Computed values

tetragonal ZrCo2Ge2 (space group I4/mmm, no. 139) by DFT (r2SCAN) → volume 14.4 Å³ per atom
hexagonal La3Mg4Ag2 (space group P-6, no. 174) by DFT (PBE) → volume 27.5 Å³ per atom
monoclinic Co2O3 (space group C2/m, no. 12) by r2SCAN+rVV10 → volume 9.5 Å³ per atom
monoclinic BeMnSiO4 (space group Cc, no. 9) by r2SCAN+U → volume 10.9 Å³ per atom
FeSiO3 perovskite by DFT (r2SCAN) → volume 8.4 Å³ per atom [expt.: FeSiO3 (Pbca): volume = 10.94 Å³/atom (297 K, diffraction)]
monoclinic K2VF5·H2O (space group C2/c, no. 15) by r2SCAN+U → volume 13.6 Å³ per atom [expt.: volume = 13.87 Å³/atom (293 K, diffraction)]
trigonal CaZrTeO6 (space group P321, no. 150) by DFT (r2SCAN) → volume 12.8 Å³ per atom
tetragonal LiBH4 (space group P4_2/nmc, no. 137) by r2SCAN+rVV10 → volume 7.5 Å³ per atom
hexagonal Zr2FeP2 (space group P6_3/mmc, no. 194) by DFT (r2SCAN) → volume 16.2 Å³ per atom
Ce5Fe2B6 (space group R-3m) by DFT (r2SCAN) → volume 15.6 Å³ per atom
monoclinic RbOsCl6 (space group C2/c, no. 15) by r2SCAN+rVV10 → volume 25.8 Å³ per atom
orthorhombic K2HgS2 (space group Pbcm, no. 57) by DFT (r2SCAN) → volume 30.9 Å³ per atom
monoclinic Lu2YPt2 (space group C2/m, no. 12) by DFT (r2SCAN) → volume 23.3 Å³ per atom
orthorhombic TlAgTe (space group Pnma, no. 62) by DFT (r2SCAN) → volume 28.5 Å³ per atom [expt.: volume = 27.44 Å³/atom (diffraction)]
Li2MnF4 (space group I4/mmm) by r2SCAN+U → volume 10.7 Å³ per atom
Cu2O(SO4) (space group C2/m) by r2SCAN+rVV10 → volume 11.7 Å³ per atom [expt.: volume = 11.94 Å³/atom (diffraction)]